When Bi<sub>2</sub>Ba<sub>3</sub>O<sub>5</sub>Se (P4/mmm) is calculated with r2SCAN, the volume per atom is 21.4 Å3/atom.

We ran r2SCAN on orthorhombic BaCaSn2O6 (No. 44) and found that its lowest optical phonon frequency at Γ (imaginary shown as negative) is -84.30 cm⁻¹, its mean electronic dielectric constant ε<sub>∞</sub> is 4.165 and its long-wavelength refractive index n<sub>∞</sub> averaged over polarisation directions is 2.041.

When Ga<sub>3</sub>In<sub>3</sub>Sb<sub>2</sub>AsP<sub>3</sub> (Cm) is calculated with HSE06, the CBM effective mass is 0.08 mₑ.

We ran r2SCAN on wurtzite boron phosphide (+0.8% [11-20] uniaxial strain) (remark: without LO-TO splitting) and found that its highest optical phonon frequency at Γ is 814 cm⁻¹. Experiment gives unstrained BP (zinc blende, F-43m) a highest zone-centre phonon of 794 cm⁻¹ (300 K, Raman scattering).

When Cs3K3BrCl2I3 (Cm) is calculated with EV93, the CBM effective mass is 0.42 mₑ.

We ran MS-PBEl on AuTa (P4/nmm) and found that its formation energy per atom is -0.14 eV/atom.

We ran PET-OMat-S (machine-learned potential) on NbZrB<sub>4</sub> (Pmma) ((2+2) SL) and found that its volume per atom is 9.8 Å3/atom.

When GaZn<sub>2</sub>Ir<sub>4</sub>Mg (P4/mmm) is calculated with BLYP, the formation energy per atom is -0.35 eV/atom.

We ran PBEsol on Al<sub>3</sub>Ga<sub>2</sub>As<sub>5</sub> (Cm) (at 4 gigapascals) and found that its distance from arsenic to the furthest atom in its first coordination sphere is 2.418 angstrom and its change in cell volume is -4.910 %.

We ran PET-OMat-S (machine-learned potential) on CuIrRuTa (Pmmm) and found that its incompressibility is 242 GPa.

We ran r2SCAN+SOC on MgNi2In (P4/mmm) and found that its volume per atom is 14.4 Å3/atom.

We ran PET-OMat-S (machine-learned potential) on Ag<sub>5</sub>Sr (P6/mmm) and found that its volume per atom is 22.4 Å3/atom. As measured, Ag5Sr (P6/mmm) has a volume of 21.29 Å³/atom (diffraction).

When ZrSc<sub>2</sub>N<sub>3</sub> (Immm) (-1.5% [010] uniaxial strain) is calculated with SevenNet-l3i5 (machine-learned potential), the total energy per atom referenced to zero strain is 3.328 meV per atom and the uniaxial stress σ (positive in tension) is -6.208 GPa.

We ran PET-OMat-S (machine-learned potential) on Cu<sub>2</sub>W<sub>2</sub>NbTa<sub>3</sub> (Pmm2) and found that its lowest optical phonon frequency at Γ (imaginary shown as negative) is 99.62 cm⁻¹.

When SrAsH (P2<sub>1</sub>/m) is calculated with PBEsol, the transverse sound velocity v<sub>t</sub> of the polycrystalline aggregate is 2.293 km/s and the elastic Debye temperature θ<sub>D</sub> is 272.8 K.

When GaIn<sub>3</sub>As<sub>2</sub>Sb<sub>2</sub> (C2/m) is calculated with PET-OMat-S (machine-learned potential), the formation energy per atom is 0.02 eV/atom.

We ran PBEsol on CdSr<sub>4</sub>S<sub>5</sub> (I4/mmm) and found that its volume per atom is 25.3 Å3/atom.

When Ir<sub>8</sub>MoCr (P4/m) is calculated with BEEF-vdW, the volume per atom is 14.5 Å3/atom.

We ran PBEsol on AlInCu<sub>2</sub>Se<sub>4</sub> (I-4) (biaxial ε<sub>∥</sub> = +0.75%, (001) plane) and found that its volume per atom is 22.7 Å3/atom.

We ran PET-OMAD-S+D3(BJ) (machine-learned potential) on W<sub>2</sub>Se<sub>3</sub>Te (P-6m2) and found that its c<sub>44</sub> is 31.15 GPa and its ν<sub>VRH</sub> is 0.222.

When WCoAl5 (P4/mmm) is calculated with PET-OMat-S (machine-learned potential), the volume per atom is 15.0 Å3/atom.

We ran LDA on In4BiN3 (P-43m) and found that its volume per atom is 19.1 Å3/atom.

When Sn3Si2 (R-3m) is calculated with r2SCAN, the volume per atom is 28.7 Å3/atom.

When Ca<sub>2</sub>STe (P4/mmm) is calculated with r2SCAN, the theoretical energy band gap is 2.20 eV.

We ran SOGGA on Au2Sn3In (P-6m2) and found that its volume per atom is 23.0 Å3/atom.

When Be2SSe (P-4m2) (+1.6% uniaxial strain along [110], other dimensions held) is calculated with r2SCAN0, the theoretical lowest direct bandgap is 4.583 eV.

We ran PBEsol+D3 on InAl<sub>2</sub>As<sub>2</sub>Bi (P3m1) and found that its incompressibility is 58 GPa.

When HgZn<sub>2</sub>CdSeTe<sub>3</sub> (Cm) is calculated with HSE06, the volume per atom is 30.5 Å3/atom.

When Al4N2AsSb (Pmm2) is calculated with LDA, the volume per atom is 16.1 Å3/atom.

When Sn<sub>2</sub>NbZrSb<sub>2</sub> (P4mm) (keeping the ZrNbGe<sub>2</sub>Sb<sub>2</sub> lattice) is calculated with rev-vdW-DF2, the density of states N(E) averaged over approximately E<sub>F</sub> ± 0.2 eV is 0.299 states/eV per atom.

When Pd<sub>2</sub>HfMg (Fm-3m) is calculated with HSE06 (remark: without LO-TO splitting), the highest optical phonon frequency at Γ is 261 cm⁻¹.

When Na3As-type lithium phosphide is calculated with PBEsol, the c<sub>33</sub> is 108.1 GPa, the c<sub>44</sub> is 25.81 GPa, the ν<sub>VRH</sub> is 0.165, the isotropic aggregate V<sub>P</sub> is 7.730 km/s, the transverse sound velocity v<sub>t</sub> of the polycrystalline aggregate is 4.895 km/s and the elastic Debye temperature θ<sub>D</sub> is 659.8 K.